{"formula": "In5P3AsSb", "sg": "R3m", "xc": "PET-MAD-S 1.6 (machine-learned potential)", "volume [Å³ per atom]": 27.9}
{"formula": "tetragonal ScHf2Cu3", "sg": "P4/mmm", "xc": "r2SCAN+SOC", "volume [Å³ per atom]": 16.8}
{"formula": "In6BAs7", "sg": "R3m", "xc": "GFN1-xTB (tight binding)", "volume [Å³ per atom]": 25.9}
{"formula": "tetragonal Ti2Pt2InSb", "sg": "I-42d", "xc": "DFT (PBEsol)", "volume [Å³ per atom]": 19.5}
{"formula": "CrAs2", "sg": "C2/m", "xc": "r2SCAN+SOC", "volume [Å³ per atom]": 15.1}
{"formula": "Y2Ti2SiGe", "sg": "Imma", "xc": "r2SCAN+SOC", "volume [Å³ per atom]": 20.8}
{"formula": "orthorhombic CdP2", "sg": "Pna21", "case": "-1.5% uniaxial strain along [010]", "xc": "PBEsol+D3", "volume [Å³ per atom]": 22.1, "lab value": "unstrained CdP2 (Pna21): volume = 23.07 Å³/atom (diffraction)"}
{"formula": "monoclinic BaSrScNbO6", "sg": "Cm", "xc": "DFT (PBEsol)", "volume [Å³ per atom]": 13.3}
{"formula": "cubic Cd3HgO4", "sg": "Pm-3m", "xc": "hybrid DFT (HSE06)", "volume [Å³ per atom]": 13.4}
{"formula": "Ta2NbWCu2", "sg": "Cmmm", "xc": "MACE-MPA-0 (machine-learned potential)", "volume [Å³ per atom]": 15.8}
{"formula": "orthorhombic RhAuCuZn", "sg": "Pmmm", "xc": "rev-vdW-DF2", "volume [Å³ per atom]": 14.2}
{"formula": "tetragonal KMgBi", "sg": "P4/nmm", "xc": "DFT (r2SCAN)", "volume [Å³ per atom]": 33.7}